Simulation summary

* Al<sub>4</sub>PAs<sub>2</sub>Sb (space group R3m, no. 160), uniaxial [0001] strain of +3%: GGA-PBEsol (remark: without LO-TO splitting) top zone-centre optical mode 406 cm⁻¹
* SrSi<sub>2</sub> (space group P6<sub>3</sub>/mmc, no. 194): r2SCAN-L mean atomic volume 23.1 Å^3/atom [experiment: SrSi2 (P4332): volume 23.04 Å³/atom (diffraction)]
* NaLi<sub>3</sub>Be<sub>2</sub>Te<sub>3</sub>S (space group Cm, no. 8): GGA-PBEsol (remark: doubtful: the cell and its end members may not have kept one structure) enthalpy of mixing ΔH<sub>mix</sub> from the Cm end members NaLi<sub>3</sub>Be<sub>2</sub>S<sub>4</sub> and NaLi<sub>3</sub>Be<sub>2</sub>Te<sub>4</sub> 10.65 meV atom⁻¹
* wurtzite BP: PET-OMAD-S (machine-learned potential) relative energy vs. the sphalerite-type polymorph 14.22 meV atom⁻¹
* Li3ScAs2 (space group P-3m1): PET-OMat-S (machine-learned potential) (remark: without LO-TO splitting) top zone-centre optical mode 464 cm⁻¹
* BeGeN<sub>2</sub> (space group I-42d, no. 122): PET-OMat-S (machine-learned potential) B<sub>0</sub> 190 GPa
* LiIn<sub>3</sub> (space group I4/mmm, no. 139): HSE06 hybrid DFT mean atomic volume 23.3 Å^3/atom
* HfSnSe (space group P4/nmm, no. 129): GGA-PBEsol (remark: without LO-TO splitting) top zone-centre optical mode 227 cm⁻¹
* Cs<sub>2</sub>KRbAu<sub>4</sub>Se<sub>4</sub> (space group Imm2, no. 44), +2% strain along the [100] axis, no transverse cell relaxation: HISS computed minimum vertical band gap 3.164 eV
* Ag<sub>2</sub>CaSnCl<sub>6</sub> (space group R3, no. 146), lattice fixed to that of Ag<sub>2</sub>PbSnCl<sub>6</sub>: HSE06 hybrid DFT computed minimum vertical band gap 4.530 eV
* monoclinic HfMo<sub>2</sub>O<sub>8</sub> (space group C2/c, no. 15), biaxially strained by -1% in the (001) plane: PET-MAD-S 1.6 (machine-learned potential) mean atomic volume 12.7 Å^3/atom
* Ca<sub>2</sub>MnO<sub>3</sub> (space group Immm, no. 71): BEEF-vdW mean atomic volume 13.2 Å^3/atom
* BaPtSn3 (space group I4mm), on the lattice of BaPtGe3: PBEsol+SOC mean density of states in a window of roughly ±0.2 eV centred on E<sub>F</sub> 0.277 states/eV per atom
* SnSbSe (space group Pmn21): PET-MAD-S 1.6 (machine-learned potential) (remark: without LO-TO splitting) top zone-centre optical mode 199 cm⁻¹
* Mn<sub>2</sub>Pb<sub>3</sub>Se<sub>2</sub>Te<sub>3</sub> (space group R3m, no. 160): SevenNet-l3i5 (machine-learned potential) (remark: not the ground state; without LO-TO splitting) top zone-centre optical mode 153 cm⁻¹
* In<sub>3</sub>GaS<sub>3</sub>Se<sub>3</sub> (space group R3, no. 146): DFT-LDA B<sub>0</sub> 78 GPa